Calculated properties

Formula & Symmetry & System & Functional & Remark & Result & expt. \\
\hline
intermetallic TiNb3NiCu3 & Pmm2 & - & PBEsol & - & cell volume per atom 14.4 Å^3/atom & - \\
Ni6PtPd5Fe2Mn2 & Fmmm & - & PBEsol & - & density of electronic states g(E) within roughly 0.4 eV on either side of the Fermi level 0.773 states/eV per atom; spin polarisation in the vicinity of the Fermi level -25.66 %; maximum local spin moment 3.579 Bohr magnetons; energy of mixing ΔE_mix (reference states: MnFePt3Ni3 and MnFePd3Ni3, both in space group Pmmm) 1.209 meV/atom & - \\
NiAl2Ru2 & P4/m & - & MS-PBEl & - & density of electronic states g(E) within roughly 0.4 eV on either side of the Fermi level 0.547 states/eV per atom & - \\
AlSiP & P3m1 & Ga on the Al site (next to 3 P and 1 Si), 1-in-18 replacement & PET-OMat-S (machine-learned potential) & - & substitution energy 0.28 eV & - \\
intermetallic Ru5Rh & P-6m2 & (11-20) face, 5.4 Å slab & r2SCAN & - & work function Φ 4.55 eV & - \\
yttrium vanadium oxide Y2VO5 & C2/c & Fe on the vanadium site, 1-in-4 replacement & HISS & - & calculated widest DOS gap near the Fermi level EF 3.418 eV; calculated HOMO-LUMO gap 3.418 eV; net spin magnetisation per cell 7 Bohr magnetons; maximum local spin moment 3.983 Bohr magnetons & - \\
Sn2WTi7C4P2 & P3m1 & pair in the middle configuration & r2SCAN & - & a 6.345 Å; length of lattice vector c 12.53 Å; shortest W–W distance 4.260 Å & - \\
intermetallic AgCu2Sn4 & - & (10-11)-oriented slab, ca. 7 Å thick, in the ordered crystal's own setting, outermost Sn sites occupied by Al & HSE06 & - & density of electronic states g(E) within roughly 0.2 eV on either side of the Fermi level 0.280 states/eV per atom & - \\
Sn3SiGe4 & Amm2 & neutral missing Ge atom (site 3 of 3), periodic cell with 32 atoms & vdW-DF3-opt1 & - & density of electronic states g(E) within roughly 0.4 eV on either side of the Fermi level 0.246 states/eV per atom & - \\
zirconium tantalum aluminum carbide ZrTa3Al2C2 & P3m1 & (11-20) face, 7.8 Å slab & r2SCAN & - & calculated band gap 0.00 eV & - \\
RePt3Fe4 & Fmm2 & - & PET-OMat-S (machine-learned potential) & not the ground state & bulk modulus B 275 GPa & - \\
yttrium nickel silicide YNiSi & I4_1md & neutral missing Y atom, periodic cell with 30 atoms & r2SCAN & - & density of electronic states g(E) within roughly 0.4 eV on either side of the Fermi level 0.680 states/eV per atom & - \\
InSiTe3 & - & neutral In antisite on the Si site in a sheet, periodic cell with 30 atoms & HSE06 & - & work function Φ 5.55 eV & - \\
magnesium silver manganese oxide MgAg2MnO4 & P2/m & neutral Ag antisite on the Mn site, periodic cell with 32 atoms & r2SCAN & - & net spin magnetisation per cell 9.934 Bohr magnetons; maximum local spin moment 2.867 Bohr magnetons & - \\
Ga3In3As4Sb2 & Pm & Te on the As site (site 4 of 4), 1-in-8 replacement & optB88-vdW & doubtful: it includes the strain energy of another functional's geometry & substitution energy 0.07 eV & - \\
Zr2S3Se & Pmn2_1 & two-dimensional (2D) nanosheet, 2 layers thick & HSEsol & - & calculated band gap 1.46 eV & - \\
intermetallic Ti2CoCu3Al2 & Pm & Hg on the Al site (5-fold site), 1-in-8 replacement & r2SCAN & - & density of electronic states g(E) within roughly 0.4 eV on either side of the Fermi level 0.643 states/eV per atom & - \\
Pb4S2SeTe & R-3m & (10-10) face, 3.7 Å slab & HSE12 & - & ionisation energy 4.81 eV & - \\
intermetallic Pd3Ag & Cmmm & neutral interstitial N, silver-rich, 32 atoms/cell & HSE06 & doubtful: it includes the strain energy of another functional's geometry & formation energy E_f 1.19 eV & - \\
strontium chromium phosphide SrCr2P2 & I4/mmm & Zr on the Sr site, 1-in-5 replacement & PBEsol & - & density of electronic states g(E) within roughly 0.4 eV on either side of the Fermi level 0.829 states/eV per atom; net spin magnetisation per cell 0.000 Bohr magnetons; maximum local spin moment 1.356 Bohr magnetons & - \\
lanthanum aluminum germanide LaAl2Ge2 & P-3m1 & - & r2SCAN & - & density of electronic states g(E) within roughly 0.4 eV on either side of the Fermi level 0.349 states/eV per atom & - \\
InAl3As4 & Pmm2 & - & PET-OMat-S (machine-learned potential) & - & cell volume per atom 24.9 Å^3/atom & - \\
gamma′-GaSe & R-3m & - & HSE06+D3(BJ) & - & cell volume per atom 23.7 Å^3/atom & GaSe (P63/mmc): volume = 24.24 Å³/atom (diffraction) \\
wurtzite MgTe & - & Sr on the Mg site, 1-in-24 replacement & r2SCAN & - & a 4.615 Å; length of lattice vector c 7.453 Å; mean distance between the dopant and its 4 nearest neighbours 3.167 Å; relative change in volume per atom 1.657 % & - \\